DFT results

Task: estimate the HSEsol result for LaAu3O4 [Pm-3n].
Answer: calculated band gap 0.00 eV

Q: What does PBEsol give for V4W4Sn [Imm2] (under 2 GPa)?
A: The volume is 14.9 Å³/atom.

Task: estimate the PBEsol result for NiCo3Al4 [P4/mmm].
Answer: formation energy -0.63 eV/atom

Task: estimate the HSE06 result for NiAuAg3In [P-6m2] (on the lattice of NiAuCu3In).
Answer: calculated band gap 0.00 eV

Q: What does r²SCAN give for CoGe2 [P4_2/mnm] (ε_biax = +3% in the (001) plane)?
A: The volume is 17.0 Å³/atom.

Q: What does LDA give for LaMnGe [P4/nmm] ([001] axis strained uniaxially by -2%)?
A: The volume is 19.5 Å³/atom.

Task: estimate the MACE-MPA-0 (machine-learned potential) result for Ni6Cu2SnPb11 [Pm] (remark: without LO-TO splitting).
Answer: highest zone-center phonon 177 cm-1

Task: estimate the PBEsol result for FeCo2Sn [P4/mmm] (ε_biax = -0.8% in the (001) plane).
Answer: volume 12.8 Å³/atom

Q: What does MACE-MPA-0 (machine-learned potential) give for AlB4Sb5 [Imm2]?
A: The volume is 20.3 Å³/atom.

Measurements on unstrained C7H5NO5 (P-1) find a volume of 9.91 Å³/atom (120 K, diffraction).
Q: What does r²SCAN+D3(BJ) give for C7H5NO5 [P-1] (ε_biax = +1.6% in the (100) plane)?
A: The volume is 9.7 Å³/atom.

Task: estimate the r²SCAN result for Sc2Rh4GaAl [P4/mmm].
Answer: volume 14.8 Å³/atom

Task: estimate the r²SCAN result for CaLa3Te4 [Cmmm].
Answer: volume 33.8 Å³/atom